When Sb2O5 (space group #15) is calculated with LAK, the mean atomic volume is 11.8 Å3/atom. Experimentally, it has a volume of 11.37 Å³/atom (diffraction).
When fayalite (Fe2SiO4) is calculated with PBE+D3 (remark: D3 may have made this false), the ΔE_f is -1.72 eV per atom. In the lab, it shows a formation enthalpy of -345.7 kcal/mol (298 K).
When B1 NbC is calculated with optB86b-vdW, the K_0 is 310 GPa. As measured, it has a bulk modulus of 307 GPa (initial value from lattice parameter compression, shock-based marker pressure scale, high-pressure X-ray diffraction).
We ran optB86b-vdW on Li2CdGeS4 (space group #31) and found that its ΔE_f is -0.90 eV per atom.
We ran DD-RSH-CAM with spin-orbit coupling on fluorite CeO2 (r2SCAN-optimized structure) and found that its calculated band gap is 4.93 eV. When it is measured, the band gap is 3.19 eV.
We ran DFT-PBEsol on Y3Sc2Al3O12 garnet and found that its mean atomic volume is 11.6 Å3/atom. When Y3Sc2Al3O12 (Ia-3d) is measured, the volume is 11.55 Å³/atom (diffraction).
When Nb4AlC3 MAX phase is calculated with HSE06+D3, the C33 is 413 GPa, the C44 is 204 GPa and the C66 is 180 GPa.
When Tb4GaSbS9 (space group #41) is calculated with DFT (r2SCAN), the mean atomic volume is 22.2 Å3/atom. In experiments on it, the volume is 21.94 Å³/atom (293 K, diffraction).
We ran hybrid DFT (HSE06) on Pr3Ga3Ge2O10S3 (space group #190) and found that its lattice parameter a is 10.115 angstrom and its c-axis length is 7.415 angstrom.
When orthorhombic YAlO3 is calculated with PBE+D3, the shear modulus (isotropic average) is 117 GPa, the E_iso is 294 GPa, the ν_iso is 0.252, the C11 is 302 GPa, the C12 is 130 GPa and the C13 is 126 GPa.
We ran HSEsol on thiospinel CuV2S4 and found that its mean atomic volume is 16.8 Å3/atom.
We ran vdW-DF2 on Tl2Cu2SnS4 (space group #72) (remark: it relaxed far from the starting structure) and found that its calculated lowest direct bandgap is 1.02 eV.